First-principles data

Experimentally, Sr2SnS3F2 (Pnma) has a volume of 20.79 Å³/atom (diffraction). optB86b-vdW gives Sr2SnS3F2 (Pnma, no. 62) a volume of 20.8 Å³ per atom.